{"formula": "orthorhombic GeSr2", "xc": "HSE06", "modulus of elasticity (HSE06) [GPa]": 44, "rigidity modulus [GPa]": 17.8, "HSE06 bulk modulus [GPa]": 29, "Poisson ratio of the polycrystal": 0.246}
{"formula": "Mn2Ti3Sn(PO4)6", "sg": "R3", "xc": "HSE06", "modulus of elasticity (HSE06) [GPa]": 154, "rigidity modulus [GPa]": 58.6, "HSE06 bulk modulus [GPa]": 138}
{"formula": "orthorhombic CaNb2O6", "sg": "Pbcn, No. 60", "xc": "HSE06", "modulus of elasticity (HSE06) [GPa]": 136, "rigidity modulus [GPa]": 52.8, "HSE06 bulk modulus [GPa]": 109}
{"formula": "rhombohedral Mg3MnNi3O8", "sg": "R-3m, No. 166", "xc": "HSE06", "modulus of elasticity (HSE06) [GPa]": 258, "rigidity modulus [GPa]": 103.6, "B [GPa]": 168, "G_min [GPa]": 98.1}
{"formula": "monoclinic LiO2Y", "sg": "P2_1/c, No. 14", "xc": "HSE06", "modulus of elasticity (HSE06) [GPa]": 136, "rigidity modulus [GPa]": 52.4, "B [GPa]": 114}
{"formula": "orthorhombic FeGd3O6", "sg": "Cmc2_1, No. 36", "xc": "HSE06", "modulus of elasticity (HSE06) [GPa]": 160, "rigidity modulus [GPa]": 60.9, "B [GPa]": 140, "G_min [GPa]": 45.3}
{"formula": "Sr3(AsO4)2", "sg": "R-3m", "xc": "HSE06", "modulus of elasticity (HSE06) [GPa]": 101, "rigidity modulus [GPa]": 39, "B [GPa]": 86.4, "G_min [GPa]": 30.0}
{"formula": "hexagonal GdInO3", "xc": "HSE06", "modulus of elasticity (HSE06) [GPa]": 169, "rigidity modulus [GPa]": 64.3, "B [GPa]": 154, "G_min [GPa]": 56.6}
{"formula": "YInO3", "sg": "P63cm", "xc": "HSE06", "modulus of elasticity (HSE06) [GPa]": 176, "shear modulus (HSE06) [GPa]": 67, "HSE06 bulk modulus [GPa]": 159, "specific modulus of elasticity [GPa cm³/g]": 29.3}
{"formula": "rhombohedral GeNi4O8Ti", "sg": "R3m, No. 160", "xc": "HSE06", "modulus of elasticity (HSE06) [GPa]": 160, "rigidity modulus [GPa]": 59.1, "B [GPa]": 179, "G_min [GPa]": 46.8}
{"formula": "spinel GeNi2O4", "xc": "HSE06", "modulus of elasticity (HSE06) [GPa]": 241, "shear modulus (HSE06) [GPa]": 92, "HSE06 bulk modulus [GPa]": 207, "Zac [MRayl]": 44.66, "experiment": "bulk modulus 203 GPa"}
{"formula": "trigonal Gd2HgO4", "sg": "P-3m1, No. 164", "xc": "HSE06", "modulus of elasticity (HSE06) [GPa]": 66, "shear modulus (HSE06) [GPa]": 24, "B [GPa]": 113.4}
{"formula": "monoclinic NiO4W", "sg": "P2/c, No. 13", "xc": "HSE06", "modulus of elasticity (HSE06) [GPa]": 188, "rigidity modulus [GPa]": 71.5, "B [GPa]": 171, "G_min [GPa]": 35.3, "experiment": "bulk modulus 137 GPa (monoclinic wolframite, powder, high-pressure synchrotron XRD)"}
{"formula": "Ba3(AsO4)2", "sg": "R-3m", "xc": "HSE06", "modulus of elasticity (HSE06) [GPa]": 84, "rigidity modulus [GPa]": 32, "B [GPa]": 71.7, "G_min [GPa]": 22.8}
{"formula": "orthorhombic Ba4In6O13", "sg": "Iba2, No. 45", "xc": "HSE06", "modulus of elasticity (HSE06) [GPa]": 128, "shear modulus (HSE06) [GPa]": 49, "B [GPa]": 111.7}
{"formula": "CaO", "xc": "HSE06", "modulus of elasticity (HSE06) [GPa]": 196, "rigidity modulus [GPa]": 80.4, "B [GPa]": 115, "G_min [GPa]": 79.7, "Pugh ratio (K/G)": 1.42, "experiment": "Young's modulus 200 GPa (ceramic), shear modulus 74 GPa (single crystal, 273 K), bulk modulus 112 GPa (298 K, isothermal)"}
{"formula": "CaTi2SnO6", "sg": "Amm2", "xc": "HSE06", "modulus of elasticity (HSE06) [GPa]": 133, "rigidity modulus [GPa]": 53, "B [GPa]": 91, "G_min [GPa]": 30.1, "minimum linear compressibility normalized by volumetric compressibility (β_min/βV) [%]": 5.9}
{"formula": "orthorhombic B3NTi3", "sg": "Cmcm, No. 63", "xc": "HSE06", "modulus of elasticity (HSE06) [GPa]": 487, "rigidity modulus [GPa]": 204.6, "HSE06 bulk modulus [GPa]": 261, "Poisson ratio of the polycrystal": 0.189}
{"formula": "orthorhombic O20Sn7Ti3", "sg": "Cmmm, No. 65", "xc": "HSE06", "modulus of elasticity (HSE06) [GPa]": 278, "rigidity modulus [GPa]": 108, "B [GPa]": 221, "Debye temperature (ΘD) [K]": 611.6}
{"formula": "tetragonal Ba3In2O6", "sg": "I4/mmm, No. 139", "xc": "HSE06", "modulus of elasticity (HSE06) [GPa]": 107, "shear modulus (HSE06) [GPa]": 40, "B [GPa]": 99.8}
{"formula": "orthorhombic CoO6Y3", "sg": "Cmc2_1, No. 36", "xc": "HSE06", "modulus of elasticity (HSE06) [GPa]": 164, "rigidity modulus [GPa]": 62.9, "HSE06 bulk modulus [GPa]": 139}
{"formula": "cubic Bi13O20", "sg": "I23, No. 197", "xc": "HSE06", "modulus of elasticity (HSE06) [GPa]": 71, "rigidity modulus [GPa]": 28, "B [GPa]": 50, "G_min [GPa]": 20.2, "minimum Poisson's ratio over all directions": 0.086}
{"formula": "BaSnS3", "sg": "Pnma", "xc": "HSE06", "modulus of elasticity (HSE06) [GPa]": 67, "rigidity modulus [GPa]": 26.1, "HSE06 bulk modulus [GPa]": 50, "Poisson ratio of the polycrystal": 0.277}
{"formula": "CaHoV2O6", "sg": "Pc", "xc": "HSE06", "modulus of elasticity (HSE06) [GPa]": 259, "rigidity modulus [GPa]": 101, "B [GPa]": 195, "G_min [GPa]": 84.4, "universal anisotropy index": 0.082}
{"formula": "monoclinic O4SnZr", "sg": "P2/c, No. 13", "xc": "HSE06", "modulus of elasticity (HSE06) [GPa]": 220, "rigidity modulus [GPa]": 84, "B [GPa]": 192, "G_min [GPa]": 50.0, "minimum thermal conductivity κ_min [W m-1 K-1]": 1.507}
{"formula": "NaFeTi3O8", "sg": "Cm", "xc": "HSE06", "modulus of elasticity (HSE06) [GPa]": 208, "shear modulus (HSE06) [GPa]": 79, "B [GPa]": 189}
{"formula": "monoclinic O5V3", "sg": "P2/c, No. 13", "xc": "HSE06", "modulus of elasticity (HSE06) [GPa]": 255, "shear modulus (HSE06) [GPa]": 98, "B [GPa]": 215.4, "experiment": "bulk modulus 269 GPa (single crystal, isothermal, linear PV fit, diamond anvil cell XRD)"}
{"formula": "monoclinic Mn2O8Ti3", "sg": "C2/m, No. 12", "xc": "HSE06", "modulus of elasticity (HSE06) [GPa]": 104, "shear modulus (HSE06) [GPa]": 38, "B [GPa]": 157.5}
{"formula": "cubic CdO", "sg": "Fm-3m, No. 225", "xc": "HSE06", "modulus of elasticity (HSE06) [GPa]": 143, "rigidity modulus [GPa]": 53.3, "B [GPa]": 145, "G_min [GPa]": 48.3, "Pugh ratio (K/G)": 2.72, "experiment": "bulk modulus 147 GPa (powder, high-pressure X-ray diffraction)"}
{"formula": "Ba3Zr2O7", "sg": "I4/mmm", "xc": "HSE06", "modulus of elasticity (HSE06) [GPa]": 182, "rigidity modulus [GPa]": 72, "B [GPa]": 130, "G_min [GPa]": 57.8, "minimum thermal conductivity κ_min [W m-1 K-1]": 1.135}
{"formula": "murdochite-type Mg6MnO8", "xc": "HSE06", "modulus of elasticity (HSE06) [GPa]": 272, "rigidity modulus [GPa]": 112.8, "B [GPa]": 153, "G_min [GPa]": 95.2, "Pugh ratio (K/G)": 1.36}
{"formula": "rhombohedral BO3Y", "sg": "R-3c, No. 167", "xc": "HSE06", "modulus of elasticity (HSE06) [GPa]": 161, "rigidity modulus [GPa]": 61, "B [GPa]": 146, "G_min [GPa]": 42.0, "minimum linear compressibility normalized by volumetric compressibility (β_min/βV) [%]": 20.8, "experiment": "BO3Y (monoclinic pseudo-vaterite, C2/c): bulk modulus 164 GPa (high-pressure powder XRD)"}